Calculations on the Ni-Pt compound NiPt (space group P3m1) (FM state) with DFT-PBE yield an E$_{f}$ of -0.02 eV atom⁻¹. In the lab, NiPt (P4/mmm) shows a formation enthalpy of -19 kJ/mol (298 K, calorimetry).

Calculations on the strontium ruthenium manganese oxide Sr$_{3}$RuMnO$_{7}$ (space group I4mm) with PBE+U yield an average volume per atom of 13.2 Å^3/atom.

With DFT-PBEsol, we obtain for rock-salt tantalum monocarbide a C$_{44}$ of 182.7 GPa, a Poisson's ratio (Voigt–Reuss–Hill average) of 0.227, a polycrystalline longitudinal elastic wave velocity v$_{l}$ of 6.693 km/s, a transverse sound velocity v$_{t}$ of the polycrystalline aggregate of 3.977 km/s and a Debye temperature from elastic constants of 590.1 K. In experiments on it, the C44 is 153 GPa (B1, single crystal, ultrasonics), the Poisson's ratio is 0.24 (298 K) and the Debye temperature is 590 K (rock salt, powder, calorimetric, specific heat).

Calculations on the W-Re compound WRe$_{7}$ (space group P2/m) (at the lattice parameters of WMo$_{7}$) with SCAN (remark: doubtful: a control may not isolate what it is meant to, or may not be quite as described) yield an electronic DOS in a window of about ±0.2 eV centered on the Fermi energy of 0.862 states/eV per atom.